crystal & space group & system & method & remark & result & experiment \\
\hline
Co2AsTe2 & - & sheet & DFT (LDA) & - & electronic density of states near the Fermi level (within about 0.2 eV) 0.613 states/eV per atom & - \\
ordered Mg$_{0.5}$Zn$_{0.5}$S & P3m1 & 1 + 1 superlattice & HISS & - & bulk modulus K 70 GPa & - \\
Cu$_5$Sn & R32 & - & OFR2 & doubtful: it includes the strain energy of another functional's geometry & formation energy 0.04 eV/atom & - \\
HfSnPb & Amm2 & 1 + 1 superlattice & DFT-r2SCAN & - & density 11.71 g/cm^3; mean NN distance 3.035 Å; a-axis length 4.293 Å; b-axis lattice constant 4.209 Å; lattice constant c 15.84 Å; average bond length from Sn to its 12 closest atoms 3.268 Å & - \\
ordered InSe$_{0.5}$S$_{0.5}$ & Pmn2$_1$ & 2 + 2 superlattice & DFT-r2SCAN & - & cell volume per atom 26.3 A^3/atom & - \\
LaAlSe$_2$ & Pm & - & DFT-r2SCAN & - & formation energy -1.58 eV/atom & - \\
UCo2Pt2Sn & Imm2 & 1 + 1 superlattice & DFT (LDA) & doubtful: it includes the strain energy of another functional's geometry & formation energy -0.32 eV/atom & - \\
BaAlSnH & P3m1 & - & DFT-HSE06 & - & average electron effective mass 0.33 m_0 & - \\
SrY2Se2S2 & P2 & 2 + 2 superlattice & r²SCANh & - & theoretical E$_{gap}$ 2.32 eV & - \\
VPdIr2Pt2 & C2/m & 1 + 1 superlattice & DFT-HSE06 & - & cell volume per atom 14.2 A^3/atom & - \\
Yb2Eu2Bi2O & I4/mmm & 1 + 1 superlattice & DFT-HSE06 & 4f moments left out & magnetic moment per atom 2.00 μB per atom & - \\
Mg$_3$ZnSe$_2$S$_2$ & Pm & 2 + 2 superlattice & vdW-DF2 & - & cell volume per atom 25.1 A^3/atom & - \\
Na$_4$SiGeO$_6$ & Cm & 2 + 2 superlattice & DFT-HSE06 & - & density 2.972 g/cm^3; mean NN distance 1.880 Å; a-axis length 6.172 Å; b-axis lattice constant 10.71 Å; lattice constant c 9.766 Å; conventional-cell β 90.01 ° & - \\
α-cristobalite GeO$_2$ & - & - & DFT-r2SCAN & - & cell volume per atom 14.7 A^3/atom & GeO2 (P42/mnm): volume = 9.23 Å³/atom (diffraction) \\
VWO$_4$ & Pmn2$_1$ & 2 + 2 superlattice & DFT-PBEsol & - & theoretical E$_{gap}$ 0.00 eV & - \\
Nb2Cd3Ir3 & R-3m & 2 + 2 superlattice & DFT-PBEsol & - & formation energy -0.11 eV/atom & - \\
TaTi & P4/nmm & 2 + 2 superlattice & DFT (LDA) & - & cell volume per atom 16.6 A^3/atom & - \\
BaSrMg$_2$Si$_2$ & P4mm & - & DFT-PBEsol & - & electronic density of states near the Fermi level (within about 0.4 eV) 0.167 states/eV per atom & - \\
CuAgAl$_2$O$_4$ & R$\bar{3}$m & 1 + 1 superlattice & BLYP & - & average electron effective mass 0.73 m_0 & - \\
AgAuIn$_4$ & P$\bar{3}$m1 & 4 + 4 superlattice & SOGGA & doubtful: it includes the strain energy of another functional's geometry & formation energy -0.03 eV/atom & - \\
CuAgRb$_{2}$Te$_{2}$ & P-6m2, no. 187 & - & vdW-DF-cx & - & formation energy -0.56 eV/atom & - \\
CuInSeS & Pmm2 & 3 + 3 superlattice & DFT-r2SCAN & - & density 5.261 g/cm^3; mean NN distance 2.387 Å; a-axis length 4.020 Å; b-axis lattice constant 12.10 Å; lattice constant c 5.632 Å; average bond length from S to its 4 closest atoms 2.412 Å & - \\
Mg$_4$Ta$_2$Pd$_3$Pt$_3$ & P4/mmm & 1 + 1 superlattice & DFT-HSE06 & - & theoretical E$_{gap}$ 0.00 eV & - \\
Ba$_4$SbBiO & I4mm & - & DFT-HSE06 & - & a-axis length 5.251 Å; lattice constant c 18.84 Å; density 5.727 g/cm^3; mean NN distance 3.025 Å; average nearest-neighbor distance for barium atoms 2.844 Å & - \\